cubic Au<sub>3</sub>VTe<sub>4</sub> in P-43m | DFT-HSE06 | lowest ω<sub>opt</sub>(Γ) (< 0 if imaginary): 34.19 cm^-1
orthorhombic Y<sub>2</sub>RuPtZn in Imm2 | DFT-r2SCAN | lowest ω<sub>opt</sub>(Γ) (< 0 if imaginary): 104.0 cm^-1
Mg2Zn2STe3 in Pmm2 | r²SCAN+D4 | lowest ω<sub>opt</sub>(Γ) (< 0 if imaginary): 48.34 cm^-1 | orientationally averaged electronic relative permittivity ε<sub>r</sub>,∞: 5.975 | orientationally averaged refractive index in the long-wavelength limit: 2.444
rhombohedral Y<sub>2</sub>GaC in R-3m | PET-OMat-S (machine-learned potential) | lowest ω<sub>opt</sub>(Γ) (< 0 if imaginary): 86.07 cm^-1
orthorhombic BiCuO<sub>4</sub> in Cmmm, biaxially strained by +1% in the (001) plane, cell otherwise fixed | DFT-PBEsol | lowest ω<sub>opt</sub>(Γ) (< 0 if imaginary): 121.8 cm^-1
tetragonal FeCuN in P4/nmm, at p = 12 GPa | DFT-PBEsol | lowest ω<sub>opt</sub>(Γ) (< 0 if imaginary): 74.50 cm^-1
MgSiO3 post-perovskite in Cmcm | DFT-PBEsol | lowest ω<sub>opt</sub>(Γ) (< 0 if imaginary): 207.5 cm^-1 | orientationally averaged electronic relative permittivity ε<sub>r</sub>,∞: 3.426 | orientationally averaged refractive index in the long-wavelength limit: 1.851 [experimental value: MgSiO3 (Pbca): electronic permittivity = 2.69 (along b, 60 K, polarised infrared reflectance); MgSiO3 (clinoenstatite): refractive index = 1.66 (at 589 nm, single listed index)]
orthorhombic barium yttrium oxide in Cmcm | DFT-r2SCAN | lowest ω<sub>opt</sub>(Γ) (< 0 if imaginary): 58.79 cm^-1 | κ<sub>l</sub>,avg (300 K): 7.151 W/(m·K) | mean κ<sub>lat</sub> of the monoisotopic crystal at T = 300 K: 7.172 W/(m·K) [experimental value: BaY2O4 (Pnma): thermal conductivity = 3.9 W/(m K) (polycrystal, 88% dense, 298 K, laser flash with Neumann-Kopp heat capacity)]
Ba2AuIn3 in Cm | DFT-r2SCAN | lowest ω<sub>opt</sub>(Γ) (< 0 if imaginary): 31.37 cm^-1
cubic ZrCoNiZn in F-43m | MACE-MPA-0 (machine-learned potential) | lowest ω<sub>opt</sub>(Γ) (< 0 if imaginary): 164.9 cm^-1
trigonal Hf<sub>2</sub>Ti<sub>2</sub>C in P-3m1, in the Hf<sub>2</sub>Ti<sub>2</sub>O lattice | DFT-r2SCAN | lowest ω<sub>opt</sub>(Γ) (< 0 if imaginary): 83.49 cm^-1
cubic TaGaF<sub>6</sub> in Fm-3m | DFT-PBEsol | lowest ω<sub>opt</sub>(Γ) (< 0 if imaginary): -33.41 cm^-1 | orientationally averaged electronic relative permittivity ε<sub>r</sub>,∞: 2.163 | orientationally averaged refractive index in the long-wavelength limit: 1.471 | birefringence Δn (n<sub>e</sub> − n<sub>o</sub>): 0.000
MgCdHg2S4 in I-42m | HISS | lowest ω<sub>opt</sub>(Γ) (< 0 if imaginary): 34.85 cm^-1
monoclinic Ti<sub>2</sub>Pt<sub>2</sub>S<sub>3</sub>Se<sub>5</sub> in Pm | rVV10 | lowest ω<sub>opt</sub>(Γ) (< 0 if imaginary): -63.55 cm^-1
α-Sr<sub>2</sub>VO<sub>4</sub> in I4/mmm, under biaxial strain of +2% in the (001) plane | DFT-r2SCAN | lowest ω<sub>opt</sub>(Γ) (< 0 if imaginary): 120.8 cm^-1
rock-salt ScSe in Fm-3m, +1.5% biaxial strain in the (110) plane, other dimensions held | DFT-r2SCAN | lowest ω<sub>opt</sub>(Γ) (< 0 if imaginary): 214.8 cm^-1
SrCu2 in P6/mmm, on the lattice of SrZn2 | DFT-PBEsol | lowest ω<sub>opt</sub>(Γ) (< 0 if imaginary): 101.7 cm^-1 | phonon-limited basal-plane resistivity at 300 K: 7.990 uOhm cm | c-axis ρ<sub>e</sub>-ph at 300 K: 13.94 uOhm cm | λ: 0.219 | electron mean free path at 300 K: 17.61 nm
monoclinic NaInAs<sub>2</sub>O<sub>7</sub> in C2 | SevenNet-l3i5 (machine-learned potential) | lowest ω<sub>opt</sub>(Γ) (< 0 if imaginary): 54.56 cm^-1
orthorhombic SrVNO<sub>2</sub> in Ima2, in the SrNbNO<sub>2</sub> lattice | DFT-r2SCAN | lowest ω<sub>opt</sub>(Γ) (< 0 if imaginary): -260.2 cm^-1
hexagonal LiSrP in P-6m2, under biaxial strain of +2.4% in the (11-20) plane | DFT-PBEsol | lowest ω<sub>opt</sub>(Γ) (< 0 if imaginary): 109.6 cm^-1
K4TlF5 in I4, on the lattice of Rb4TlF5 | DFT-PBEsol | lowest ω<sub>opt</sub>(Γ) (< 0 if imaginary): 32.65 cm^-1 | orientationally averaged electronic relative permittivity ε<sub>r</sub>,∞: 2.292 | orientationally averaged refractive index in the long-wavelength limit: 1.514 | birefringence Δn (n<sub>e</sub> − n<sub>o</sub>): 0.018
tetragonal Y<sub>2</sub>Sc<sub>2</sub>Ge<sub>2</sub>N in I4/mmm | DFT-PBEsol | lowest ω<sub>opt</sub>(Γ) (< 0 if imaginary): 105.9 cm^-1 | phonon-limited basal-plane resistivity at 300 K: 72.00 uOhm cm | c-axis ρ<sub>e</sub>-ph at 300 K: 95.33 uOhm cm | λ: 0.400 | electron mean free path at 300 K: 2.845 nm
L12 PtPd<sub>3</sub>, under biaxial strain of -2% in the (001) plane | DFT-HSE06 | lowest ω<sub>opt</sub>(Γ) (< 0 if imaginary): 127.8 cm^-1
tetragonal ordered AuMg<sub>0.5</sub>Zn<sub>0.5</sub> in P4/mmm, in the Au<sub>2</sub>AgZn lattice | DFT-PBEsol | lowest ω<sub>opt</sub>(Γ) (< 0 if imaginary): 59.37 cm^-1
Ta2V2W3 in R-3m | DFT-PBEsol | lowest ω<sub>opt</sub>(Γ) (< 0 if imaginary): 131.9 cm^-1 | phonon-limited basal-plane resistivity at 300 K: 10.22 uOhm cm | c-axis ρ<sub>e</sub>-ph at 300 K: 10.51 uOhm cm | λ: 0.487 | electron mean free path at 300 K: 6.590 nm
orthorhombic CuIr<sub>3</sub> in Cmmm | DFT-r2SCAN | lowest ω<sub>opt</sub>(Γ) (< 0 if imaginary): 56.41 cm^-1
tetragonal Li<sub>2</sub>BaTiO<sub>4</sub> in I-42m | SevenNet-l3i5 (machine-learned potential) | lowest ω<sub>opt</sub>(Γ) (< 0 if imaginary): 131.9 cm^-1
AgAl4 in R-3m, +2% uniaxial strain along [11-20], other dimensions held | PET-OMAD-S (machine-learned potential) | lowest ω<sub>opt</sub>(Γ) (< 0 if imaginary): 72.36 cm^-1
ZrNi2Zn3 in P6/mmm | DFT-PBEsol (remark: doubtful: two programs disagree under PBEsol) | lowest ω<sub>opt</sub>(Γ) (< 0 if imaginary): 35.71 cm^-1
cubic tricopper silicide in Pm-3m | DFT-r2SCAN | lowest ω<sub>opt</sub>(Γ) (< 0 if imaginary): 144.4 cm^-1
tetragonal Hf<sub>3</sub>GeO<sub>8</sub> in I-42m | DFT-PBEsol | lowest ω<sub>opt</sub>(Γ) (< 0 if imaginary): 92.32 cm^-1
Cd2Zn3S2Te3 in R3m, +2.4% biaxial strain in the (0001) plane | DFT-PBEsol | lowest ω<sub>opt</sub>(Γ) (< 0 if imaginary): 25.22 cm^-1